Calculated properties

Fe₃Pd₃Co₂ (space group Pmmm) by TPSS => net magnetization 1.61 Bohr magnetons per atom
Pt5S3Se6Te (space group P3m1), +0.75% biaxial strain in the (0001) plane by r²SCAN+D3(BJ) => density of states within about 0.4 eV of the Fermi energy 0.248 states/eV per atom, strain energy 1.292 meV atom⁻¹, average of the two in-plane principal stresses (tension taken as positive) 1.318 GPa
Ba₂BiPbS₆ (space group P4/mmm) by SCAN+rVV10 => reflectance at 589 nm 24.52 %, optical constant n at 589 nm 2.394, k at 589 nm 1.081, optical constant n at 193 nm 1.369, k at 193 nm 1.676
Cu2SnSiP4 (space group Ama2) by LDA => calculated electronic band gap 0.00 eV
Hg₂Y₃ (space group P4/mmm), pressure: 6 GPa by HSE => density of states within about 0.2 eV of the Fermi energy 0.625 states/eV per atom
ε-MoO₃, [100], [010] shear strain component = +1.5% by r²SCAN => calculated smallest valence-to-conduction band gap at the same k-point 3.140 eV [measured: MoO3 (orthorhombic alpha-MoO3, Pnma): smallest direct gap 3.2 eV (nanostructure, diffuse reflectance spectroscopy)]
CaLa₂HfO₆ (space group P6̄m2) by B3PW91 => strong optical absorption onset E_onset at 10 μm⁻¹ 6.292 eV, reflectance at 589 nm 10.39 %, optical constant n at 589 nm 1.951, k at 589 nm 0.001, optical constant n at 193 nm 2.510, k at 193 nm 0.181
Ru₇Sn₃ (space group C2/m) by GGA-PBEsol => formation energy 0.17 eV per atom
TiNb3S8 (space group P-3m1), -3% biaxial strain in the (0001) plane by r²SCAN+D3(BJ) => V/N 18.3 Å³ per atom
CaAgGa3 (space group I-4m2) by HSE (remark: without LO-TO splitting) => highest Γ-point phonon frequency 234 cm-1
HfMn₂Ga₅ (space group I4/mmm), ↑↓↑↓ spin stacking of (100) planes by GGA-PBEsol => net magnetization 0.00 Bohr magnetons per atom
Sc3CoAg2 (space group P4/mmm), +2.25% biaxial strain in the (001) plane, other dimensions held by MS0 => density of states within about 0.2 eV of the Fermi energy 0.630 states/eV per atom, electron spin polarization in an energy window around E_F 10.30 %, largest on-site spin moment 1.416 Bohr magnetons
TlInB₂O₆ (space group R3̄) by GGA-PBEsol => hole effective mass (harmonic mean over directions) 1.447 m_e
Cd₅HgS₃Te₃ (space group Cm), (001) biaxial strain, ε = -0.8% by HSE => V/N 30.0 Å³ per atom
Y2TaCo2 (space group Immm) by BEEF-vdW => V/N 19.5 Å³ per atom
CS2 (space group P63/mmc) by r²SCAN+D3(BJ) => density of states within about 0.2 eV of the Fermi energy 0.540 states/eV per atom, total-energy difference E − E_Pa3̄ 1564 meV atom⁻¹
MoWO6 (space group P4mm), -0.8% uniaxial strain along [110] by GGA-PBEsol => V/N 13.9 Å³ per atom
VFeCoAg (space group Pmmm) by r²SCAN (remark: doubtful: it relaxed to a cell whose proportions differ from the given one's by over 8%) => density of states within about 0.2 eV of the Fermi energy 0.645 states/eV per atom, average Fermi velocity 3.606 10⁵ m/s, electron spin polarization in an energy window around E_F -13.16 %, Hill-averaged shear modulus G_H 59.01 GPa, E_Hill 150.8 GPa, largest on-site spin moment 2.824 Bohr magnetons
Y₄Bi₂Se₉ (space group P1̄), using the Bi₂Sb₄Se₉ cell parameters by HSE06+D3(BJ) => calculated electronic band gap 2.26 eV
Zr₂PtS₆ (space group P3̄1m), +2% biaxial strain parallel to (0001), zero out-of-plane strain by vdW-DF3-opt1 => strain energy 6.567 meV atom⁻¹, average of the two in-plane principal stresses (tension taken as positive) 2.475 GPa
LaAu₂Li₂ (space group I4/mmm), (001) biaxial strain, ε = +0.8% by r²SCAN => calculated electronic band gap 0.00 eV
Al₂O₃ (space group P6₃/mmc) by GGA-PBEsol => C33 392.1 GPa, C44 141.6 GPa, Poisson's ratio (Hill) 0.279, v_L (polycrystal) 10.04 km s⁻¹, v_t (polycrystal) 5.564 km s⁻¹, elastic Debye temperature θ_D 884.0 K [measured: Al2O3 (corundum, R-3c): longitudinal speed of sound 11.15 km/s, Debye temperature 1030 K (298 K, from elastic constants, from room-temperature elastic moduli); Al2O3 (phase not stated): transverse speed of sound 6.4 km/s; Al2O3 (ruby, R-3c): Poisson's ratio 0.25]
Ba3IrO6 (space group C2/m), -1.2% biaxial strain in the (010) plane by r²SCAN => net magnetization 0.30 Bohr magnetons per atom
ZrTiGeSi3 (space group C2), +2.4% uniaxial strain along [001] by LDA => V/N 15.4 Å³ per atom